crystal; space group; theory; volume [Å³ per atom]; experimental value
Sr2AuSn3; Cm, monoclinic; DFT (r2SCAN); 28; -
Ag3Sn; I4/mmm, tetragonal; DFT (r2SCAN); 19; Ag3Sn (Pmmn): volume = 18.49 Å³/atom (diffraction)
CsRbYb2P2; P4mm; r2SCAN+rVV10; 32; -
Y4IrTe2S; P2/m, monoclinic; r2SCAN+rVV10; 26; -
SrMo6Se4S4; P1, triclinic; DFT (r2SCAN); 21; -
cadmium metagermanate perovskite; Pnma, orthorhombic; DFT (r2SCAN); 10; CdGeO3 (C2/c): volume = 13.41 Å³/atom (diffraction)
ordered Na0.5Li0.5InI2; P2/m, monoclinic; r2SCAN+rVV10; 35; -
Sb2O3; P212121; DFT (r2SCAN); 17; Sb2O3 (Fd-3m): volume = 17.34 Å³/atom (diffraction)
BaSrMgSn; F-43m, cubic; DFT (r2SCAN); 36; -
Sc2PO; R-3m; DFT (r2SCAN); 15; -
LiAgC2; P-6m2; DFT (r2SCAN); 16; -
BaCa2Si2; P21/m; DFT (r2SCAN); 30; -